formula & symmetry & system & lab value & method & remark & result \\
\hline
InB3N3Sb & Pmm2 & at 4 GPa & - & r2SCAN+rVV10 & doubtful & average DOS within approximately ±0.2 eV of the Fermi level 0.223 states/eV per atom \\
SnReSe$_4$ & P2/m & at 1.5 gigapascals & - & r2SCAN+rVV10 & - & average DOS within approximately ±0.2 eV of the Fermi level 0.474 states/eV per atom; spin polarization near the Fermi level -18.96 %; maximum local spin moment 0.605 μB \\
Fe5PtNi4 & P4/mmm & +5.4% shear strain between [100] and [001] & - & DFT (LDA) & - & average DOS within approximately ±0.2 eV of the Fermi level 0.768 states/eV per atom; spin polarization near the Fermi level -34.11 %; maximum local spin moment 2.513 μB \\
TiPtSi2 & Pmmm & - & - & AM05 & - & average DOS within approximately ±0.2 eV of the Fermi level 0.542 states/eV per atom; Fermi-surface average of v$_F$ 4.408 10⁵ m/s \\
V$_3$FeSi$_4$ & R3 & lattice parameters set to Mn$_3$FeSi$_4$ values & - & DFT-PBE & - & average DOS within approximately ±0.2 eV of the Fermi level 0.611 states/eV per atom \\
ZrRu$_2$N$_3$ & P$\bar{3}$m1 & - & - & DFT-PBEsol & - & average DOS within approximately ±0.2 eV of the Fermi level 0.613 states/eV per atom \\
HfTa$_2$TiSi$_4$ & Pmm2 & - & - & DFT (r2SCAN) & - & average DOS within approximately ±0.2 eV of the Fermi level 0.441 states/eV per atom \\
TlAgSe & P4/mmm & at 15 gigapascals & - & DFT (r2SCAN) & - & average DOS within approximately ±0.2 eV of the Fermi level 0.328 states/eV per atom \\
PtGeAs & F$\bar{4}$3m & - & - & LDA (VWN) & - & average DOS within approximately ±0.2 eV of the Fermi level 0.450 states/eV per atom; Fermi-surface average of v$_F$ 7.841 10⁵ m/s \\
Cs2AuTlI6 & P4/mmm & at 2 GPa & - & DFT (LDA) & doubtful & average DOS within approximately ±0.2 eV of the Fermi level 0.213 states/eV per atom \\
α-WB & I4$_1$/amd & -4.5% [001] uniaxial strain, lateral dimensions fixed & - & DFT (r2SCAN) & - & average DOS within approximately ±0.2 eV of the Fermi level 0.272 states/eV per atom; strain energy 47.03 meV per atom; axial stress under uniaxial loading (tensile positive) -34.20 GPa \\
CaIn$_2$ & P6$_3$/mmc & -1.2% (0001) biaxial strain & - & DFT (LDA) & - & average DOS within approximately ±0.2 eV of the Fermi level 0.164 states/eV per atom; strain energy 3.149 meV per atom; half-trace of the in-plane stress tensor (compression negative) -1.773 GPa \\
Sr$_2$Co$_2$O$_5$ & P4/mmm & - & SrCoO2.5 (Ima2): ordered moment = 3.12 μB (for Co, give or take 0.13, the larger of two, on the octahedral site, at 10 K, by neutron diffraction, on a powder) & rVV10 & - & average DOS within approximately ±0.2 eV of the Fermi level 0.644 states/eV per atom; spin polarization near the Fermi level -86.66 %; maximum local spin moment 2.134 μB \\
NiFe$_2$ & Fm$\bar{3}$m & - & - & DFT (r2SCAN) & - & average DOS within approximately ±0.2 eV of the Fermi level 0.764 states/eV per atom; Fermi-surface average of v$_F$ 3.437 10⁵ m/s; spin polarization near the Fermi level -67.67 %; maximum local spin moment 3.083 μB \\
ordered Mo$_{0.5}$W$_{0.5}$Se$_3$ & P4mm & - & - & DFT-PBE & doubtful & average DOS within approximately ±0.2 eV of the Fermi level 0.345 states/eV per atom \\
FeCoPdNi & Pmmm & - & - & DFT-PBE & - & average DOS within approximately ±0.2 eV of the Fermi level 0.687 states/eV per atom; spin polarization near the Fermi level -55.20 %; maximum local spin moment 2.846 μB \\